Computed values

* rhombohedral NaLa2FeO6 (space group R-3): HSE06 hybrid DFT (remark: doubtful: two programs disagree under PBEsol) calculated bandgap 2.83 eV
* trigonal Ir2CuAl6 (space group P-3m1): HSE06 hybrid DFT calculated bandgap 0.00 eV
* monoclinic BeMg3SeTeS2 (space group Cm): DD-r2SCANH+SOC calculated bandgap 4.11 eV
* monoclinic NiWO4 (space group P2/c), +2% isotropic strain within the (001) plane: HSE06 hybrid DFT (remark: not the ground state) calculated bandgap 3.73 eV; vs experiment: unstrained NiWO4 (monoclinic wolframite, P2/c): band gap 3.0 eV (powder, 300 K, optical absorption)